Simulation summary

Calculations on CaMgIn4O8 (calcium magnesium indium oxide) (Pm, No. 6) with DFT-PBEsol yield a static dielectric constant κ of 15.3.

Calculations on Zn4Si3GeN8 (P1) with DFT-r2SCAN yield a static dielectric constant κ of 9.5.

Calculations on K2Ta2SeS3 (P3m1) with DFT-PBEsol (remark: doubtful) yield a static dielectric constant κ of 12.1.

With DFT-r2SCAN, we obtain for Ag2C3CuN3S3 (Cm, No. 8) (+3.6% biaxial strain in the (001) plane, other dimensions held) a static dielectric constant κ of 6.5.

Calculations on CsAgMgTe2 (cesium silver magnesium telluride) (I-4m2, No. 119) with DFT-PBEsol yield a static dielectric constant κ of 10.6.

Calculations on Cs2GeHgSe4 (I-42m, No. 121) (-3.6% uniaxial strain along [110], other dimensions held) with DFT-PBEsol yield a static dielectric constant κ of 9.9.

With DFT-PBEsol, we obtain for BaYF5 (P4/mmm) (-0.75% biaxial strain in the (001) plane) a static dielectric constant κ of 12.8.

Calculations on Ag2LiGaF6 (silver lithium gallium fluoride) (Fm-3m, No. 225) with DFT-PBEsol yield a static dielectric constant κ of 18.3.

With DFT-PBEsol, we obtain for Ca2SSe (R-3m, No. 166) a static dielectric constant κ of 11.9.

With DFT-PBEsol, we obtain for LaAl2GaN4 (lanthanum aluminum gallium nitride) (Pmm2, No. 25) a static dielectric constant κ of 15.2.

With DFT-PBEsol, we obtain for NaBiTi2O6 (Pmm2) (remark: doubtful: it relaxed to a cell whose proportions differ from the given one's by over 8%) a static dielectric constant κ of 35.5. When Na0.5Bi0.5TiO3 (rhombohedral perovskite, R3c) is measured, the static permittivity is 150 (ceramic, 10 K, IR and THz spectroscopy).

Calculations on Ca2ScBiO6 (calcium scandium bismuth oxide) (R-3, No. 148) with DFT-PBEsol yield a static dielectric constant κ of 25.9.

With DFT-r2SCAN, we obtain for SiGeO4 (C2/c) a static dielectric constant κ of 6.3.

Calculations on AsCuS2 (Pnma, No. 62) with DFT-PBEsol (remark: doubtful) yield a static dielectric constant κ of 31.4.

Calculations on La2WN4 (lanthanum tungsten nitride) (Fddd, No. 70) with r2SCAN+D3(BJ) yield a static dielectric constant κ of 20.2.

Calculations on rhombohedral KNbO3 (+2% biaxial strain in the (0001) plane) with DFT-PBEsol yield a static dielectric constant κ of 33.1. In experiments on unstrained KNbO3 (perovskite, Amm2), the static permittivity is 700 (298 K).